Computed values

MnZn$_{3}$ in P6$_{3}$/mmc, no. 194; CHGNet 0.3.0 (machine-learned potential); volume 14 Å³/atom [observed: MnZn3 (Pm-3m): volume = 14.38 Å³/atom (diffraction)]
LN-type zinc metatitanate; DFT-PBE; volume 11 Å³/atom
ScCrC$_{2}$ in P6$_{3}$/mmc, no. 194; DFT-PBE; density of states within about 0.2 eV of the Fermi level 0.457 states/eV per atom
HfZrSi$_{2}$O$_{8}$ in I$\bar{4}$m2, no. 119, at 3 GPa; MACE-MPA-0 (machine-learned potential); lowest optical phonon at the zone centre (negative if imaginary) 139.4 cm⁻¹
Na$_{9}$Ga$_{4}$ in Cmcm, no. 63, +2% biaxial strain in the (001) plane; DFT-r2SCAN; energy relative to the unstrained cell 2.929 meV/atom; mean in-plane stress, positive in tension 0.888 GPa
AgAsO3 in R3m; DFT-PBEsol (remark: doubtful); formation energy -0.5 eV/atom
Co2PdSi6 in P-3m1; PET-OMat-S (machine-learned potential); volume 14 Å³/atom
TaNBr in P$\bar{3}$m1, no. 164; DFT (LDA); volume 17 Å³/atom
ZrVSiGe in Pmm2, at 7.5 GPa; DFT-PBEsol; density of states within about 0.2 eV of the Fermi level 0.528 states/eV per atom
zinc-blende aluminum phosphide, +3% uniaxial strain along [001]; DFT-PBEsol (remark: without LO-TO splitting); highest zone-center phonon 433 cm-1 [observed: unstrained AlP (sphalerite, F-43m): zone-centre TO phonon = 439 cm⁻¹ (298 K)]
CaCuSe$_{2}$ in P4/mmm, no. 123; DFT-PBE; volume 23 Å³/atom
S in P3221, at 1 GPa; PET-OMat-S+D3(BJ) (machine-learned potential); volume 21 Å³/atom [observed: S (Fddd) at ambient pressure: volume = 25.76 Å³/atom (298 K, diffraction)]
Ni$_{2}$PAsS$_{2}$ in P2$_{1}$, no. 4, -2% biaxial strain in the (001) plane; PET-OMat-S (machine-learned potential); volume 14 Å³/atom
SnReO5 in Amm2; DFT-PBEsol; volume 14 Å³/atom
In$_{3}$GaS$_{4}$, freestanding sheet, on the lattice of In3GaSe4; MS2 (remark: doubtful); electron affinity 4.8 eV
alpha-pentatantalum trisilicide, started as Fmmm; MACE-MPA-0 (machine-learned potential); volume 16 Å³/atom [observed: volume = 15.76 Å³/atom (diffraction)]
In$_{5}$GaP$_{6}$ in P$\bar{4}$m2, no. 115; PET-MAD-S 1.6+D3(BJ) (machine-learned potential); formation energy -0.4 eV/atom
VMoO5 in Amm2; vdW-DF-C09; volume 12 Å³/atom [observed: VMoO5 (P4/n): volume = 13.30 Å³/atom (diffraction)]
Pt$_{2}$CoNi in I$\bar{4}$m2, no. 119; PET-OMat-S (machine-learned potential); elastic constant C44 100.2 GPa; Poisson's ratio (Hill average) 0.315; longitudinal speed of sound in a polycrystal 4.298 km/s; transverse speed of sound in a polycrystal 2.232 km/s; elastic Debye temperature 313.0 K
L11 NiCu in R$\bar{3}$m, no. 166; LAK; volume 12 Å³/atom
zirconium disulfide, freestanding sheet, on the lattice of SnS2; DFT-PBE; electron affinity 5.3 eV
InGa$_{3}$Al$_{2}$N$_{6}$ in Cm, no. 8; PET-OMat-S+D3(BJ) (machine-learned potential); volume 12 Å³/atom
Dy5Mn4Co15B6 in P6/mmm; DFT-PBE; volume 12 Å³/atom
NbW₂ReSe₈ in Pmm2; DFT-PBE; electron effective mass 0.63 m_e